Computed values

When ZnSiAsP in Cc is calculated with r2SCAN, the cell volume per atom is 20.1 Å3/atom.

When MgMnGe (P4/nmm) is measured, the volume is 17.21 Å³/atom (diffraction). We ran r2SCAN on MgMnGe in P4/nmm and found that its cell volume per atom is 17.5 Å3/atom.